## BaSrMn2O6 [Fm-3m]
DFT-r2SCAN results
remark: not the ground state
largest spin moment on one atom: 2.763 μB

## Ga16 Ni7 Sc6 [No. 225]
DFT-PBE results
formation energy: -0.52 eV per atom

## WMoO4 [P-6m2], -1% biaxial strain in the (0001) plane
PBE+D3(BJ) results
lattice constant a: 2.788 Å
lattice constant c: 10.04 Å
density: 8.447 g/cm³
mean distance to the nearest neighbour: 2.030 Å
shortest distance from Mo to its first shell of neighbours: 2.025 Å
longest distance from Mo to its first shell of neighbours: 2.025 Å

## Pt [No. 225]
DFT-PBE results
volume: 15.6 Å³ per atom
observed: volume 15.09 Å³/atom (diffraction)

## ordered W0.5Mo0.5Se2, atomically thin sheet
PET-MAD-S 1.6 (machine-learned potential) results
formation energy: -0.59 eV per atom

## Ge1 Se1 Sn1 Te1 [No. 160]
rVV10 results
lowest optical phonon at the zone centre (negative if imaginary): 57.82 cm⁻¹

## NiSe [Fm-3m]
revTPSS results
density of states within about 0.4 eV of the Fermi level: 0.729 states/eV per atom

## N3 Nb2 Ta1 [No. 164]
DFT-PBEsol results
density of states within about 0.2 eV of the Fermi level: 0.455 states/eV per atom

## Te [No. 221]
DFT-PBE results
remark: doubtful
shear modulus (Hill average): 7.57 GPa
Young's modulus (Hill average): 21.63 GPa
elastic constant C11: 77.22 GPa
elastic constant C12: 36.99 GPa
observed: Te (P3121): shear modulus 15.4 GPa; Te (hexagonal, P3121): Young's modulus 42 GPa

## ordered Ta0.8Nb0.2C [No. 139], at 4 gigapascals
DFT-PBE results
change in volume: -1.222 %

## cubic KTaO3, (001) plane strained biaxially by -2%
PBE0 results
computed band gap: 4.24 eV
observed: unstrained KTaO3 (cubic perovskite, Pm-3m): band gap 3.65 eV (77 K, second of two analyses of same data, Faraday effect)

## alpha-Ti3AlC2
MACE-MPA-0 (machine-learned potential) results
formation energy: -0.82 eV per atom

## hexagonal WO3 [No. 191], +1.5% [11-20]/[1-100] shear strain
HSE06@PBE results
computed smallest direct gap: 2.880 eV
observed: unstrained WO3 (P21/c): smallest direct gap 3.5 eV (direct optical gap, photoelectrochemical)

## Ba2 O9 Sr1 Zr3 [No. 164]
MACE-MPA-0 (machine-learned potential) results
bulk modulus: 152 GPa

## BaSrTi2O6 [R3m], -3% biaxial strain in the (0001) plane, other dimensions held
DFT-PBE results
energy relative to the unstrained cell: 26.27 meV/atom
mean in-plane stress, positive in tension: -11.65 GPa

## Au2 Sc1 [No. 139]
DFT-r2SCAN results
density of states within about 0.2 eV of the Fermi level: 0.340 states/eV per atom
mean Fermi velocity: 6.058 10⁵ m/s